DFT results

Formula, Symmetry, System, observed, Theory, Mean atomic volume [Å³/atom]
GaLiSTe, Cc, -, -, r2SCAN meta-GGA, 24.7
Cu2AsCl, P3m1, at p = 1.5 GPa, -, DFT (PBEsol), 16.2
Sn2LuLa2, Immm, -, -, r2SCAN+D3(BJ)-ATM, 31.3
PbLi2PH, Cmcm, -, -, DFT (PBEsol), 15.3
Zn2HgBeSe4, R3m, -, -, r2SCAN meta-GGA, 22.9
TiPt5P, P4/mmm, -, -, DFT (PBEsol), 15.0
CrKS2O8, P-3, -, -, DFT (PBEsol), 13.2
Sc3AsS, P21/m, -, -, HSE06 hybrid DFT, 20.3
CuHgO, P2_1/m, -, -, MACE-MPA-0 (machine-learned potential), 18.1
Ta2O5, C2/m, under uniaxial strain of +2.4% in the [001] direction, unstrained Ta2O5 (Pmmm): volume = 12.73 Å³/atom (diffraction), DFT (PBEsol), 18.2
PtPdFeMg, Pmmm, -, -, PET-OMat-S (machine-learned potential), 15.0
ordered Ta0.5Nb0.5As, Imm2, -, -, vdW-DF2, 19.1
HgCd5S3TeSe2, Cm, ε_biax = -1.6% in the (001) plane, -, SevenNet-0 (machine-learned potential), 28.8
CaRu2BSi2, P4/mmm, -, -, r2SCAN meta-GGA, 15.0
10H-ZnS, -, -, "volume = 19.76 Å³/atom (10-layer polytype, diffraction)", HSE06 hybrid DFT, 20.0
Re2Nb5, R-3m, -, -, r2SCAN meta-GGA, 16.9
TlYSe2, R-3m, -, -, PET-OMat-S (machine-learned potential), 29.5
ordered InP0.25Sb0.75, R3m, under uniaxial strain of -1.5% in the [0001] direction, -, DFT (PBEsol), 32.0
InAlCu4S6, Cm, under uniaxial strain of +2% in the [001] direction, -, HISS, 19.2
SnInNb6, Pm-3, -, -, SevenNet-l3i5 (machine-learned potential), 19.0
GaIn7Te3Se5, P3m1, -, -, rev-vdW-DF2, 31.7
PtIrSr2Si2, P-4m2, -, -, BLYP, 25.2
InSc2N, R-3m, under uniaxial strain of -1% in the [0001] direction, -, r2SCAN meta-GGA, 17.1
Sn2Ni5, P4/mmm, -, -, HSE06 hybrid DFT, 13.9